First-principles data

r2SCAN+D4 gives HfTe6 (C2/m) a V/N of 33.3 Å^3/atom.

DFT (PBEsol) predicts that Ti₇S₈ (Amm2, #38) has a V/N of 14.8 Å^3/atom.

DFT (r2SCAN) gives Ta₃Si₂ (I-42m, #121) a V/N of 16.2 Å^3/atom.

hybrid DFT (HSE06) gives NaAlP2 (P212121) a V/N of 22.7 Å^3/atom.

r2SCAN+rVV10 gives Cu₂Se₃ (C2, #5) a V/N of 19.3 Å^3/atom.

DFT (r2SCAN) gives WMn₃O₆ (R-3, #148) a V/N of 11.7 Å^3/atom. In experiments on it, the volume is 11.96 Å³/atom (diffraction).

DFT (r2SCAN) predicts that ZrBe₄N₄ (C2/c, #15) has a V/N of 8.7 Å^3/atom.

DFT (r2SCAN) predicts that SnPd₆Gd (Fm-3m, #225) has a V/N of 16.7 Å^3/atom.

r2SCAN+rVV10 predicts that Ag2Hg4Ni3F30 (P-1) has a V/N of 12.6 Å^3/atom.

r2SCAN+rVV10 gives La₆Cs₂Te₉ (P6₃/mcm, #193) a V/N of 41.7 Å^3/atom.

DFT (r2SCAN) predicts that Sc3GeN3 (P4/mmm) has a V/N of 12.9 Å^3/atom.

DFT (r2SCAN) predicts that BiSrO₃ (P4₂/n, #86) has a V/N of 15.6 Å^3/atom. As measured, BiSrO3 (P21/c) has a volume of 15.38 Å³/atom (diffraction).

r2SCAN+rVV10 gives Y₇As₃Se₆ (C2/m, #12) a V/N of 27.2 Å^3/atom.

r2SCAN+rVV10 predicts that Ga₂Ta₂C (P6₃/mmc, #194) has a V/N of 15.2 Å^3/atom.

r2SCAN+U predicts that Cr19O48 (P-1) has a V/N of 15.6 Å^3/atom.

DFT (r2SCAN) gives YB₃O₆ (P2₁, #4) a V/N of 8.4 Å^3/atom.

DFT (r2SCAN) gives Pb2Hf2ZrN3 (I4/mmm) a V/N of 17.3 Å^3/atom.

r2SCAN+U predicts that Co₂MgO₄ (P4₁22, #91) has a V/N of 9.7 Å^3/atom.

DFT (r2SCAN) gives half-Heusler HfIrAs (F-43m) a V/N of 18.8 Å^3/atom.

DFT (r2SCAN) gives Bi₂O₃ (Pa-3, #205) (spin-unpolarized) a V/N of 18.2 Å^3/atom. As measured, Bi2O3 (P-421c) has a volume of 16.88 Å³/atom (diffraction).

DFT (r2SCAN) predicts that Ni₂WTa₃N (Fd-3m, #227) has a V/N of 13.4 Å^3/atom.

HSEsol predicts that Mo₇OsRb₈Sb₈O₄₈ (Cm, #8) has a V/N of 14.8 Å^3/atom.

r2SCAN+rVV10 predicts that NbNaTe₂ (P6₃/mmc, #194) has a V/N of 25.1 Å^3/atom.

r2SCAN+U gives NaMn2V2(PO4)3 (C2/c) a V/N of 11.2 Å^3/atom.